Simulation summary

DFT (LDA) gives BaCo2AsPO8 (R3, No. 146) a highest spin magnetic moment among all atomic sites of 2.554 Bohr magnetons.
WC predicts that Ba2TiRuO6 (P4/mmm, No. 123) (under biaxial strain of -0.5% in the (001) plane) (remark: doubtful) has a highest spin magnetic moment among all atomic sites of 0.000 Bohr magnetons.
DFT-PBE predicts that Ca2Cr6P5 (I4/mmm, No. 139) has a highest spin magnetic moment among all atomic sites of 2.380 Bohr magnetons.
PBE+U gives TlCoTiO4 (Pnma) a highest spin magnetic moment among all atomic sites of 2.740 Bohr magnetons.
hybrid DFT (HSE06) gives TiTaO4 (Pnc2, No. 30) (constrained to the ScTaO4 lattice) a highest spin magnetic moment among all atomic sites of 0.691 Bohr magnetons.
DFT (r2SCAN) gives Sr5Co2Cr3O14 (P1) a highest spin magnetic moment among all atomic sites of 3.050 Bohr magnetons.
DFT (r2SCAN) gives VNbO4 (I41md, No. 109) (FM state) a highest spin magnetic moment among all atomic sites of 1.739 Bohr magnetons.
PBE+U gives TiVO4 (Pmn21) (+2.25% shear strain between [001] and [100]) a highest spin magnetic moment among all atomic sites of 1.000 Bohr magnetons.
rVV10 predicts that CdCl2-type CoCl2 (R-3m) (-0.8% uniaxial strain along [11-20]) has a highest spin magnetic moment among all atomic sites of 2.503 Bohr magnetons, a total energy per atom referenced to zero strain of 0.232 meV/atom and a uniaxial stress (tension positive) of -0.444 GPa. Measurements on unstrained CoCl2 (rhombohedral, R-3m) find an ordered moment of 3.1 μB (for Co, neutron diffraction).
DFT-PBE predicts that BaSr2Ru3O9 (Cmmm, No. 65) (under biaxial strain of -3% in the (100) plane) (remark: doubtful) has a highest spin magnetic moment among all atomic sites of 1.241 Bohr magnetons.
DFT-PBE predicts that Ni8Zn5B4 (Cmmm) has a highest spin magnetic moment among all atomic sites of 0.000 Bohr magnetons.
PBEsol+U predicts that cesium nickel trichloride (P63/mmc, No. 194) has a highest spin magnetic moment among all atomic sites of 1.698 Bohr magnetons. As measured, CsNiCl3 (P63/mmc) has an ordered moment of 1.1 μB (for Ni, neutron diffraction).
revPBE predicts that NbTi3O8 (C2/m) (+2.4% uniaxial strain along [100]) (remark: doubtful: the run may have ended in a false, metastable or unconverged electronic or spin state) has a highest spin magnetic moment among all atomic sites of 0.001 Bohr magnetons.
PBE+U predicts that orthorhombic chromium orthovanadate has a highest spin magnetic moment among all atomic sites of 2.930 Bohr magnetons. When it is measured, the ordered moment is 2.1 μB (powder, for Cr, 4.2 K, low-resolution neutron diffraction).
DFT (r2SCAN) gives Na2FeSe2O8 (C2/c) a highest spin magnetic moment among all atomic sites of 3.680 Bohr magnetons.
DFT-PBE predicts that CdMnSe2 (C2/m, No. 12) ((010) in-plane biaxial strain of +1%, no out-of-plane cell relaxation) has a highest spin magnetic moment among all atomic sites of 4.600 Bohr magnetons.
DFT (r2SCAN) predicts that Mg3Fe9O16 (C222, No. 21) has a highest spin magnetic moment among all atomic sites of 4.110 Bohr magnetons.
DFT-PBE predicts that ordered Zn0.5Cd0.5CuF4 (Cmme, No. 67) has a highest spin magnetic moment among all atomic sites of 0.708 Bohr magnetons and a relative energy vs. I422 ordering of -2.341 meV/atom.
DFT-PBE predicts that Li8MgMn3Ir4 (P-42m, No. 111) has a highest spin magnetic moment among all atomic sites of 3.310 Bohr magnetons.
PBE+U predicts that HgVF4 (I41md, No. 109) has a highest spin magnetic moment among all atomic sites of 1.940 Bohr magnetons.
hybrid DFT (HSE06) gives NaY2FeO6 (R-3, No. 148) (+1.5% uniaxial strain parallel to [0001]) a highest spin magnetic moment among all atomic sites of 2.702 Bohr magnetons.
DFT (r2SCAN) predicts that Sr3CoMnO6 (R-3c, No. 167) has a highest spin magnetic moment among all atomic sites of 3.930 Bohr magnetons.
hybrid DFT (HSE06) predicts that Pb2CuTeO6 (I4/m, No. 87) (under biaxial strain of +1% in the (001) plane) has a highest spin magnetic moment among all atomic sites of 0.776 Bohr magnetons.
PBE+U gives cryolite-type sodium hexafluoronickelate(III) a highest spin magnetic moment among all atomic sites of 2.330 Bohr magnetons.